DFT results

HSE06 predicts that AgAuSrO2 (C2/c) has a computed energy band gap of 2.74 eV.

N12-SX predicts that KBaHgSb (P-43m) has a computed energy band gap of 1.23 eV.

evGW0@r2SCAN predicts that ZrPtS4 (P2/m) has a computed energy band gap of 1.70 eV.

HSE06 gives PbZnSe2 (C2/m) a computed energy band gap of 0.73 eV.

In experiments on unstrained Nb3Ir (A15, Pm-3n), the band gap is 0 eV (a metal, no gap). HSE06 gives Nb3Ir (Pm-3n) (-1.2% biaxial strain in the (111) plane) a computed energy band gap of 0.00 eV.

HSE06 gives MgCd8 (I4/mmm) a computed energy band gap of 0.00 eV.

Experimentally, Si0.8C0.2 (alloy, amorphous) has a band gap of 2.0 eV (film, plasma-deposited from SiH4 and C2H4). HSEsol gives CSi4 (I4_1/amd) a computed energy band gap of 0.00 eV.

Experimentally, Cs2AgBiCl6 (Fm-3m) has an optical gap of 2.61 eV (UV-vis absorption). HSE06 predicts that Cs2AgBiCl6 (I4/mmm) has a computed energy band gap of 2.70 eV.